Simulation summary

Tl3RuF6 (Fm-3m) / SevenNet-l3i5 (machine-learned potential) / lowest optical phonon at the zone centre (negative if imaginary) -79.41 cm⁻¹
Tl2CrMnCl6 (P4/mmm, tetragonal), uniaxial strain ∥ [100]: -1% / PBE / net magnetic moment 0.90 μB/atom
ZnCdHfGeO6 (R3, rhombohedral), under biaxial strain of +0.75% in the (0001) plane / PET-OMat-S (machine-learned potential) / volume 11.5 Å³/atom
AuCu3 (Pm-3m), on the lattice of AuAg3 / PBEsol / mean distance to the nearest neighbour 2.867 Å / mean distance from the Cu site to its 12 nearest neighbours 2.867 Å
2H-silicon, uniaxial strain ∥ [1-100]: +1%, transverse dimensions constant / modified Tersoff (force field) / energy relative to the unstrained cell 1.231 meV/atom / uniaxial stress, positive in tension 1.949 GPa
titanium trialuminide (TiAl3) (Pmm2, orthorhombic) / PET-OMat-S (machine-learned potential) / energy relative to the C2/m structure -85.90 meV/atom
TiCrN2 (P3m1, trigonal), uniaxial strain ∥ [0001]: -0.75% / PBE / net magnetic moment 0.55 μB/atom
Ba2MnNiO6 (P4/mmm, tetragonal) / revPBE / density of states within about 0.2 eV of the Fermi level 0.981 states/eV per atom / spin polarisation near the Fermi level -1.81 % / largest spin moment on one atom 2.447 μB
cubic BaPbO3 (Pm-3m) / PBEsol / lattice constant a 4.293 Å / density 8.241 g/cm³ / mean distance to the nearest neighbour 2.324 Å; vs expt.: a = 4.273 Å (cubic perovskite), density = 8.3 g/cm³ (perovskite)
wurtzite magnesium telluride, +2.4% (11-20) biaxial strain, out-of-plane dimension fixed / LDA / mean in-plane stress, positive in tension 1.797 GPa
hafnium pentatelluride (HfTe5) (Cmcm, orthorhombic) / PBE+D3(BJ) / volume 31.7 Å³/atom; vs expt.: volume = 32.95 Å³/atom (diffraction)
FeCoNi (Imm2, orthorhombic), uniaxial strain ∥ [010]: +0.5% / PBEsol / longest distance from Fe to its first shell of neighbours 2.485 Å / mean transverse strain -0.192 %
alpha-germanium selenide / LDA / mean electron effective mass 0.18 m_e
Ruddlesden-Popper barium orthostannate (I4/mmm, tetragonal), under biaxial strain of +1.5% in the (110) plane / PBEsol (remark: without LO-TO splitting) / highest zone-center phonon frequency 601 cm-1
tantalum monosulfide (TaS) (P63/mmc, hexagonal) / SCAN / density of states within about 0.2 eV of the Fermi level 0.571 states/eV per atom / mean Fermi velocity 6.285 10⁵ m/s
MgGeSi2O6 (R3, rhombohedral) / LDA+U / calculated smallest direct gap 3.394 eV